At the PET-OMat-S+D3(BJ) (machine-learned potential) level, HgLi<sub>2</sub>I<sub>4</sub> [#82] shows an elastic constant C44 of 7.95 GPa, a Poisson's ratio (Hill average) of 0.337, a longitudinal speed of sound in a polycrystal of 2.135 km/s, a transverse speed of sound in a polycrystal of 1.058 km/s and an elastic Debye temperature of 108.4 K.
According to PET-OMat-S (machine-learned potential), Ru<sub>2</sub>ThGe<sub>2</sub> [#139] has a lowest optical phonon at the zone centre (negative if imaginary) of 81.55 cm⁻¹.
At the DFT-r2SCAN level, ordered Ti<sub>1.5</sub>Hf<sub>1.5</sub>N<sub>4</sub> [#44] shows a hole mass (harmonic mean over directions) of 0.700 m_e.
At the rigid-ion Morse (force field) level, ZnMnO<sub>2</sub> [#156] (biaxial ε<sub>∥</sub> = -3%, (0001) plane) shows a volume of 12.4 Å³/atom.
According to DFT-PBEsol, GdNi2 [Fd-3m] has a density of 10.29 g/cm³, a mean distance to the nearest neighbour of 2.646 Å, a lattice constant a of 7.078 Å and a mean distance from the Ni site to its 6 nearest neighbours of 2.502 Å. Measurements on it find a = 7.206 Å (MgCu2 type, X-ray diffraction).
At the DFT-PBEsol level, Pb2TiHfO6 [P4/mmm] shows a formation energy of -2.42 eV/atom.
According to SCAN, NbTi<sub>9</sub> [#187] (pressure: 20 GPa) has a calculated band gap of 0.00 eV. When Nb0.1Ti0.9 (alloy) at ambient pressure is measured, the band gap is 0 eV (a metal, no gap).
At the DFT-PBEsol level, NiLi<sub>2</sub>H<sub>4</sub> [#139] (remark: doubtful) shows a mean electronic relative permittivity of 6.260 and a long-wavelength refractive index (mean over directions) of 2.502.
At the DFT-r2SCAN level, Sc2InAlO6 [R3] (at 2 GPa) shows a change in volume of -1.000 %.
At the PW91 level, MoHf [#187] (keeping the HfV lattice) shows a density of states within about 0.2 eV of the Fermi level of 1.262 states/eV per atom and a mean Fermi velocity of 3.390 10⁵ m/s.
According to GW (G₀W₀@PBE), ordered CuGa<sub>0.5</sub>Al<sub>0.5</sub>O<sub>2</sub> [#164] has a calculated band gap of 2.37 eV. Experimentally, CuGa0.5Al0.5O2 (alloy, R-3m) has a band gap of 2.84 eV (optical absorption).
At the PET-OMat-S (machine-learned potential) level, Hf<sub>2</sub>Ba<sub>2</sub>O<sub>5</sub>S [#47] (pressure: 3 GPa) shows a volume of 16.3 Å³/atom.
According to DFT-PBEsol, ordered CuIn<sub>0.5</sub>Al<sub>0.5</sub>O<sub>2</sub> [#164] has a volume of 11.8 Å³/atom.
At the WC level, PbLi<sub>4</sub>Se<sub>2</sub>I<sub>2</sub> [#123] shows a hole mass (harmonic mean over directions) of 0.945 m_e.
According to HSE06@PBE, wurtzite boron nitride (+1.5% [11-20] uniaxial strain) has a calculated band gap of 6.57 eV. Measurements on unstrained BN (hexagonal, P63/mmc) find a band gap of 5.97 eV (bulk).
At the MACE-MPA-0+D3(BJ) (machine-learned potential) level, AlInScN<sub>3</sub> [#156] shows a formation energy of -1.06 eV/atom.
According to SevenNet-l3i5 (machine-learned potential), ordered Ga<sub>0.75</sub>Al<sub>0.25</sub>N [#6] has an elastic Debye temperature of 634.4 K.
At the BLYP level, BiCsO<sub>3</sub> [#221] shows a lowest optical phonon at the zone centre (negative if imaginary) of 74.38 cm⁻¹.
At the PBE+D3(BJ) level, tungsten disulphide [#194] (biaxial ε<sub>∥</sub> = +3%, (0001) plane) shows an energy relative to the unstrained cell of 27.49 meV/atom and a mean in-plane stress, positive in tension of 8.153 GPa.
According to DFT-HSE06, Hg<sub>3</sub>Cd<sub>3</sub>S<sub>5</sub>Se [#156] (biaxial ε<sub>∥</sub> = -3%, (0001) plane) has a calculated band gap of 0.88 eV.
According to DFT-r2SCAN, V2AlC MAX phase [P63/mmc] (-1.2% uniaxial strain along [11-20]) has a lattice constant c of 13.16 Å, a density of 4.979 g/cm³, a mean distance to the nearest neighbour of 2.184 Å, a shortest distance from Al to its first shell of neighbours of 2.718 Å, a longest distance from Al to its first shell of neighbours of 2.882 Å and a mean transverse strain of 0.262 %. Measurements on unstrained V2AlC (P63/mmc) find a = 2.914, c = 13.141 Å (polycrystal, powder X-ray diffraction) and a density of 4.81 g/cm³ (polycrystal).
According to DFT-PBEsol, Ta<sub>2</sub>ZrC<sub>3</sub> [#12] has a shortest distance from Ta to its first shell of neighbours of 2.210 Å and a longest distance from Ta to its first shell of neighbours of 2.264 Å.
At the DFT-PBE level, LiAg3Rh2O6 [C2/m] (+4.5% uniaxial strain along [001], other dimensions held) (remark: doubtful) shows an energy relative to the unstrained cell of 18.64 meV/atom.
At the DFT-PBE level, ordered AlP<sub>0.25</sub>As<sub>0.75</sub> [#25] shows a static dielectric constant of 11.3.